First-principles data

B1 CrN by MACE-MPA-0 (machine-learned potential) -> volume 8.7 A^3/atom [expt.: volume = 8.92 Å³/atom (diffraction)]
hexagonal LaCuSb in P6$_3$/mmc, #194 by DFT (PBEsol) -> electronic DOS in a window of about ±0.2 eV centered on the Fermi energy 0.856 states/eV per atom, Hill-averaged shear modulus G$_H$ 48.02 GPa, E$_{Hill}$ 120.6 GPa, C11 162.9 GPa, C12 66.63 GPa, C13 50.94 GPa